Simulation summary

BiGaO3 [No. 140] by r2SCAN → electron effective mass 0.26 m_0
BaSnHf2O6 [Pmm2] by PBE (remark: doubtful) → direction-averaged hole mass mh (harmonic mean) 2.719 m_0
ordered AlAs0.5Sb0.5 [No. 115], (001) biaxial strain, ε = +2% by r2SCAN → V/N 26.6 A^3/atom
Ti3AuC [No. 221], at the lattice parameters of Ti3TlC by MACE-MPA-0 (machine-learned potential) (remark: without LO-TO splitting) → highest-frequency Γ mode without LO–TO splitting 365 cm-1
Ge5SiP6 [Cm] by LDA (remark: doubtful: the gap is so narrow that the bands may be inverted) → direction-averaged hole mass mh (harmonic mean) 0.257 m_0
caesium lead triiodide [No. 140], ε_[100] = +2.4%, uniaxial by PBEsol → direction-averaged hole mass mh (harmonic mean) 0.185 m_0, E_strained − E_unstrained 0.802 meV/atom, uniaxial normal stress (compression negative) 0.236 GPa
zirconium(IV) selenide [No. 14] by MACE-MPA-0 (machine-learned potential) → V/N 23.5 A^3/atom
ScTaV2Re2 [No. 44] by LDA → N(E) within ~0.2 eV of EF 0.473 states/eV per atom
yttrium titanium oxysulfide [No. 139], 4 GPa by PBEsol (remark: doubtful) → total (electronic + ionic) dielectric constant 28.5
sodium hexafluorophosphate [No. 225] by GLLB-SC → electron effective mass 0.86 m_0
Mg2PBr [P-6m2] by r2SCAN → cell parameter a 4.586 Å, c 5.338 Å, ρ 2.724 g cm⁻³, average distance from each atom to its closest neighbor 2.648 Å
Ru4GeSi3 [R3] by PBE (remark: doubtful: it includes the strain energy of another functional's geometry) → formation energy per atom -0.49 eV/atom
aluminium nitride by PBEsol → electron effective mass 0.30 m_0
strontium chromate(VI) [No. 141] by MACE-MPA-0 (machine-learned potential) (remark: without LO-TO splitting) → highest-frequency Γ mode without LO–TO splitting 891 cm-1; vs experiment: SrCrO4 (P21/c): highest zone-centre phonon = 970 cm⁻¹ (single crystal, Raman spectroscopy)
PbSn4Se5 [No. 139] by r2SCAN → V/N 27.7 A^3/atom
ordered SnS0.75Se0.5Te0.75 [No. 6] by vdW-DF2 (remark: doubtful: it includes the strain energy of another functional's geometry) → formation energy per atom -0.13 eV/atom
rhenium ditelluride [No. 164] by PET-OMat-S (machine-learned potential) (remark: doubtful: it includes the strain energy of another functional's geometry) → total energy per atom referenced to the 2H (trigonal prismatic) polymorph 103.5 meV/atom
zirconium disulphide [No. 225] by r2SCAN → V/N 20.4 A^3/atom
TiNbCu4Al2 [No. 123] by PBEsol → N(E) within ~0.2 eV of EF 0.495 states/eV per atom
Nb4C3N [No. 221], at the lattice parameters of Zr4C3N by PET-OMat-S (machine-learned potential) → shear modulus (VRH average) 110.6 GPa, E_Hill 269.1 GPa, single-crystal elastic constant C11 309.6 GPa, single-crystal elastic constant C12 82.44 GPa, single-crystal elastic constant C44 108.7 GPa
Co3NiTe4 [No. 10] by LDA → N(E) within ~0.2 eV of EF 0.918 states/eV per atom
Ti3VO8 [No. 8] by PBEsol → V/N 11.6 A^3/atom
ordered In0.125Ga0.875Se [No. 156], biaxially strained by -4.5% in the (0001) plane, cell otherwise fixed by HSE06@PBE → theoretical energy band gap 1.71 eV
HfGe2SiO8 [No. 35] by PET-MAD-S 1.6 (machine-learned potential) → bulk modulus B 246 GPa
ordered Hf0.5Zr1.5CN [No. 8], (100) biaxial strain, ε = +0.75% by PET-MAD-S 1.6 (machine-learned potential) → E_strained − E_unstrained 1.964 meV/atom, mean in-plane stress (negative in compression) 3.350 GPa
Ba2Pd4PGe3 [P4mm] by PET-OMat-S (machine-learned potential) → single-crystal elastic constant C44 43.78 GPa
Ta4AlTe4Se4 [No. 216] by r2SCAN → V/N 25.4 A^3/atom
KLaSn2O6 [P4/mmm] by PBEsol → average ε∞ 4.608, polarization-averaged long-wavelength refractive index 2.147, birefringence (ne − no) -0.020
delta′-niobium(III) nitride by PBE → V/N 11.1 A^3/atom; vs experiment: volume = 10.55 Å³/atom (diffraction)
CoNi2Si6 [No. 71], +2% strain along the [100] axis, no transverse cell relaxation by GFN1-xTB (tight binding) → E_strained − E_unstrained 2.724 meV/atom, uniaxial normal stress (compression negative) 2.850 GPa
Fe3Co2O5 [R-3m] by PBEsol → magnetic moment 1.79 Bohr magnetons per atom
trigonal Te [P3221] by revPBE+D3(BJ) → shear modulus (VRH average) 28.02 GPa, E_Hill 68.37 GPa, single-crystal elastic constant C11 64.69 GPa, single-crystal elastic constant C12 12.45 GPa, single-crystal elastic constant C13 35.56 GPa, single-crystal elastic constant C33 90.06 GPa; vs experiment: shear modulus = 15.7 GPa (A8), Young's modulus = 41.4 GPa, C11 = 32.7 GPa (trigonal, single crystal), C12 = 8.45 GPa (single crystal), C13 = 25.7 GPa (single crystal), C33 = 72 GPa